Task: estimate the DFT-r2SCAN result for Hf4BN3 (space group Pm-3m).
Answer: total EPC strength λ 0.593 and electron mean free path at 300 K 6.553 nm

Q: What does DFT-PBEsol give for Cs2ZnI3Cl (space group Immm)?
A: The formation energy per atom is -1.36 eV per atom.

Q: What does PBEsol+DMFT give for MoOBr2I2 (space group C2/m)?
A: The maximum long-time d-shell magnetic moment in the paramagnetic phase is 0.170 μ_B, the largest equal-time local magnetic moment of any d shell is 1.724 μ_B and the quasiparticle mass enhancement factor m*/mb is 1.090.

Q: What does MGGAC give for Ca2Al2S2Se3 (space group P-3m1)?
A: The hole effective mass (harmonic mean over directions) is 0.755 m0.

Q: What does DFT-r2SCAN give for HgPb2I4 (space group C2/m)?
A: The average ε∞ is 4.424 and the orientationally averaged refractive index in the long-wavelength limit is 2.103.

Task: estimate the CHGNet 0.3.0 (machine-learned potential) result for Ti6SeO5 (space group P-62m) (under biaxial strain of +1% in the (10-10) plane) (remark: without LO-TO splitting).
Answer: highest-frequency Γ mode without LO–TO splitting 424 1/cm

Task: estimate the rev-vdW-DF2 result for In (space group I4/mmm) (+3% biaxial strain in the (100) plane, other dimensions held).
Answer: average DOS within approximately ±0.2 eV of the Fermi level 0.475 states/eV per atom, mean carrier speed at the Fermi energy 14.05 10⁵ m/s, direction-averaged ωp 9.629 eV, directionally averaged resistivity–mean free path product 7.844 10⁻¹⁶ Ω m² and mean in-plane stress σ∥ (positive = tensile) 2.097 GPa
Experiment gives unstrained In (I4/mmm) a plasma energy of 10.9 eV (unrestricted Drude plus two-Lorentz fit).

Task: estimate the DFT-PBEsol result for CaMg2Sb2 (space group P-3m1) (+1% uniaxial strain along [11-20]) (remark: without LO-TO splitting).
Answer: highest-frequency Γ mode without LO–TO splitting 243 1/cm

Task: estimate the DFT-PBEsol result for CsRbK2Zn2O4 (space group Amm2).
Answer: average ε∞ 3.034 and orientationally averaged refractive index in the long-wavelength limit 1.742

Task: estimate the SevenNet-0 (machine-learned potential) result for the tantalum ruthenium silicide TaRu5Si4 (space group P4/mmm) (+1.5% (110) biaxial strain, out-of-plane dimension fixed).
Answer: E_strained − E_unstrained 10.30 meV/atom and mean in-plane stress σ∥ (positive = tensile) 7.762 GPa

Q: What does DFT-PBEsol give for WCo2Cu intermetallic (space group I4/mmm) (keeping the WRh2Cu lattice)?
A: The lowest zone-center optical phonon frequency (negative if imaginary) is 60.85 1/cm.

Q: What does PET-OMat-S (machine-learned potential) give for Fe2Co intermetallic (space group P-3m1) (+3% (0001) biaxial strain, out-of-plane dimension fixed)?
A: The E_strained − E_unstrained is 27.32 meV/atom and the mean in-plane stress σ∥ (positive = tensile) is 12.22 GPa.